First-principles data

| compound | space group | case | theory | remark | result | experiment |
|---|---|---|---|---|---|---|
| InVO4 | I4_1/a, tetragonal | - | PET-OMAD-S (machine-learned potential) | - | volume 10.9 Å3/atom | InVO4 (Cmcm): volume 13.53 Å³/atom (diffraction) |
| Hf4InGaN2 | P-6m2 | - | DFT (r2SCAN) | - | volume 16.1 Å3/atom | - |
| TiRhAg2 | I4/mmm, tetragonal | - | DFT (r2SCAN) | without LO-TO splitting | ω_max(Γ) 228 cm-1 | - |
| Au3Cu5 | Cmmm, orthorhombic | under 12 GPa pressure | DFT (PBEsol) | without LO-TO splitting | ω_max(Γ) 248 cm-1 | - |
| W2Ni | Cmmm | - | DFT (PBEsol) | - | ΔE_f 0.12 eV atom⁻¹ | - |
| Na2La2SSe3 | P3m1, trigonal | - | DFT (PBEsol) | - | Θ_D (elastic) 205.8 K | - |
| Cu2AlBSe4 | I-4, tetragonal | uniaxial strain ∥ [001]: +1.5% | PET-MAD-S 1.6 (machine-learned potential) | without LO-TO splitting | ω_max(Γ) 523 cm-1 | - |
| Ca6MgCd3InGa | I4mm, tetragonal | - | DFT (PBEsol) | - | volume 26.8 Å3/atom | - |